According to DFT-PBEsol, trigonal CrNb$_2$Ta$_3$C$_6$ in P3m1 (-1.5% uniaxial strain along [1-100]) has a mean atomic volume of 10.5 Å3/atom.

At the DFT-PBEsol level, hexagonal InPtU in P-62m (+4.5% biaxial strain in the (10-10) plane) shows a mean atomic volume of 21.7 Å3/atom.

At the DFT-HSE06 level, monoclinic Zn$_4$Ni$_2$ScY$_5$ in C2/m shows a mean atomic volume of 21.0 Å3/atom.

According to DFT-PBEsol, tetragonal CoRuSc$_4$ in P4/mmm (+1.5% biaxial strain in the (001) plane) has a mean atomic volume of 19.0 Å3/atom.

According to rVV10, monoclinic C$_{14}$H$_4$Te$_{12}$ in P2$_1$ has a mean atomic volume of 21.5 Å3/atom.

According to DFT-HSE06, rhombohedral AgCo$_2$RhSc$_4$ in R-3m (remark: doubtful: a missing or small moment may come from starting with too little spin, or none) has a mean atomic volume of 16.6 Å3/atom.

As measured, C8H10N2O3 (Cc) at ambient pressure has a volume of 10.17 Å³/atom (223 K, diffraction). At the DFT (LDA) level, monoclinic C$_8$H$_{10}$N$_2$O$_3$ in Cc (at 4 GPa) shows a mean atomic volume of 7.2 Å3/atom.

At the DFT-HSE06 level, RuW3C2N2 in P3m1 shows a mean atomic volume of 10.2 Å3/atom.